- monoclinic RhNiTa [C2]: optPBE-vdW volume 14.5 Å³/atom
- Co2Pt2Ni4Si3Ge [I4mm]: DFT-r2SCAN volume 12.1 Å³/atom
- tetragonal Ni<sub>3</sub>Rh [I4/mmm]: DFT-PBEsol volume 11.3 Å³/atom
- HfSb2 [Pnnm]: DFT-PBEsol volume 23.5 Å³/atom; vs expt.: volume 24.00 Å³/atom (diffraction)
- orthorhombic Ni<sub>4</sub>Zr<sub>3</sub>SiGe<sub>3</sub> [Imm2]: MACE-MPA-0 (machine-learned potential) volume 15.1 Å³/atom
- monoclinic FeMn<sub>3</sub>B<sub>3</sub>C [Pm]: DFT-PBEsol volume 7.8 Å³/atom
- tetragonal PbPt<sub>5</sub>P [P4/mmm]: DFT-HSE06 volume 16.3 Å³/atom
- ZrGa2 [Cmmm]: DFT-r2SCAN volume 17.7 Å³/atom; vs expt.: volume 17.69 Å³/atom (diffraction)
- SrCd6Zn4 [P-6m2]: DFT-HSE06 volume 21.6 Å³/atom
- orthorhombic GaNi<sub>2</sub>Ca<sub>2</sub>C [Immm]: r2SCAN+rVV10 volume 17.6 Å³/atom
- hexagonal CuSe<sub>2</sub> [P6<sub>3</sub>/mmc]: DFT-PBEsol volume 20.1 Å³/atom; vs expt.: CuSe2 (Pnnm): volume 20.40 Å³/atom (diffraction)
- orthorhombic Cu<sub>2</sub>Zn<sub>2</sub>MnZr [Imm2]: PET-OMat-S (machine-learned potential) volume 14.5 Å³/atom
- trigonal MoSnPtS<sub>6</sub> [P312]: rVV10 volume 21.6 Å³/atom
- monoclinic Cr<sub>2</sub>TiTe<sub>2</sub>S<sub>4</sub> [Cm]: rVV10 volume 22.4 Å³/atom
- MgPd2Cu [Fm-3m]: DFT-PBEsol volume 14.0 Å³/atom
- tetragonal YbOBr [P4/nmm]: optB86b-vdW volume 19.4 Å³/atom; vs expt.: volume 19.84 Å³/atom (diffraction)